Simulation summary

lithium niobite (LiNbO2)
functional: MACE-MPA-0 (machine-learned potential)
average volume per atom: 10 Å3/atom
experiment: volume 9.66 Å³/atom (diffraction)

Sr2TiBiO6 [Fm-3m, #225]
functional: PET-OMat-S (machine-learned potential)
average volume per atom: 14 Å3/atom